Fe2 Ni5 Pt1 (space group P4/mmm, No. 123)
functional: AM05
magnetic moment per atom: 1.17 μB/atom

Ge1 Si3 (space group Pmn2₁, No. 31)
functional: PBE0@PBE
computed E_g (direct): 1.575 eV

Hf1 S2 Se2 Sn1, 2D form
functional: SevenNet-0 (machine-learned potential)
formation energy from the elements: -0.93 eV atom⁻¹

Co2 O5 Sr2 (space group P4/mmm, No. 123), no spin
functional: PBEsol
cell volume per atom: 11.6 A^3/atom
experiment: Co2 O5 Sr2 (Ima2): volume = 13.36 Å³/atom (diffraction)

C3 N1 Ta4 (space group Fmm2, No. 42)
functional: r2SCAN+rVV10
density of states at the Fermi energy: 0.590 states/eV per atom

Fe1 Ge2 Mn1 (space group P6/mmm, No. 191)
functional: LDA
lattice parameter a: 4.896 angstrom
lattice parameter c: 7.877 angstrom
calculated density: 7.800 g cm⁻³
mean NN distance: 2.426 angstrom
minimum first-shell distance around Ge: 2.419 angstrom
longest Ge–neighbour distance in the first coordination sphere: 2.448 angstrom

B3 zinc monoxide
functional: vdW-DF-cx
G_VRH: 42.74 GPa
VRH Young's modulus: 118.3 GPa
elastic stiffness coefficient c44: 66.86 GPa
transverse sound velocity v_t of the polycrystalline aggregate: 2.763 km s⁻¹
Debye temperature from elastic wave velocities: 405.0 K
experiment: ZnO (P63mc): shear modulus = 45.6 GPa (polycrystal, 298 K), Young's modulus = 120 GPa (303 K); ZnO (wurtzite, P63mc): Debye temperature = 419.1 K (298 K, from elastic constants, Hill average of single-crystal elastic constants, ultrasonic pulse); ZnO (zincite, P63mc): transverse speed of sound = 2.803 km/s (polycrystal, 298 K, 99% dense, ultrasonic interferometry)

ZrTi3O8 (space group C222)
functional: GFN1-xTB (tight binding)
remark: doubtful
m_e*: 1.25 m0